Compound  Space group  Case  Method  Remark  Result  experiment
NaSc(SeO3)2  Pnma  -  r²SCAN+D3  -  computed E_g 4.3 eV  optical gap = 5.5 eV (298 K, UV-vis diffuse reflectance)
cubic BaTiO3  -  -  LDA  -  lattice parameter a 3.935 angstrom  a = 3.98 Å (E2_1 (perovskite type), listed as cubic, diffraction)
Bi3(TeO6)(BO3)  P63  -  r²SCANh  -  computed E_g^dir 4.14 eV  -
Tl2BiP2S7  C2/c  -  HSE06+D3  D3 may have made this false  computed E_g^dir 2.90 eV  -
MgCr2O4  Cmcm  -  r²SCAN  -  compression modulus 205 GPa  bulk modulus = 185.4 GPa (with its pressure derivative fixed at 4, by x-ray diffraction under pressure)
gamma-CuBr  F-43m  -  r²SCAN  -  average volume per atom 23 Å^3/atom  volume = 23.03 Å³/atom (diffraction)
Ag7PbP3S12  P21/c  -  PBE  it relaxed far from the starting structure  E_f -0.2 eV/atom  -
LuNiSi3  Cmmm  -  revPBE  -  average volume per atom 16 Å^3/atom  -
alpha-Ti  -  -  revTPSS  -  average volume per atom 17 Å^3/atom  volume = 17.66 Å³/atom (diffraction)
MnSiO3  P21/c  -  r²SCAN+D3  D3 may have made this false  average volume per atom 11 Å^3/atom  volume = 11.39 Å³/atom (diffraction)
C16 Zr2Ni  I4/mcm  -  r²SCAN  -  lattice parameter a 6.472 angstrom; cell length c 5.245 angstrom  a = 6.509, c = 5.259 Å (303 K, powder XRD)
CsSnI3  Pnma  -  vdW-DF3-opt2  it relaxed far from the starting structure  average volume per atom 45 Å^3/atom  volume = 43.59 Å³/atom (300 K, diffraction)
Pb3O4  P42/mbc  -  revPBE+D3  -  lattice parameter a 8.877 angstrom; cell length c 6.717 angstrom  a = 8.87, c = 6.58 Å (PbPb2O4 type)
hcp Tb  P63/mmc  -  rev-vdW-DF2  4f moments left out  net magnetic moment μ 0.0 μB/atom  saturation moment per atom = 9.34 μB (extrapolated to 0 K)
Mg7Si4O14(OH)2  C2  -  AM05  -  lattice parameter a 10.255 angstrom; cell parameter along the b axis 11.649 angstrom; cell length c 5.690 angstrom; lattice parameter β 126.53 deg  -
skutterudite IrSb3  -  single point on the r2SCAN geometry  B3LYP  -  computed E_g 0.9 eV  -
Ba5In4Te4S7  Imm2  -  PBE0  -  E_f -1.5 eV/atom  -
Cs2HgCl4  Pnma  -  vdW-DF3-opt2  -  average volume per atom 34 Å^3/atom  volume = 35.76 Å³/atom (295 K, diffraction)
Ti2AlN MAX phase  -  -  RPBE  -  compression modulus 148 GPa  bulk modulus = 169 GPa (MAX phase)
C15 ZrV2  -  -  r²SCAN+rVV10  -  E_f 0.1 eV/atom  -
orthorhombic CuGeO3  Pmma  on the r2SCAN+U+rVV10 structure  HSE06  on the structure from r²SCAN+U+rVV10, of the electrons alone, at long wavelengths  refractive index 1.87; double refraction 0.148  -
ZnCr2Se4  Fd-3m  -  OFR2  -  lattice parameter a 10.420 angstrom  a = 10.443 Å (cubic)
β-Nb3Br8  -  -  PBE  -  ω_max(Γ) with LO-TO splitting 295 cm⁻¹  -
V6O13  C2/m  -  r²SCAN+D3  -  G_iso 75.4 GPa; effective isotropic Young modulus Y 200 GPa; effective isotropic Poisson ratio 0.325; elastic modulus C11 329 GPa; elastic modulus C12 164 GPa; elastic modulus C13 104 GPa  -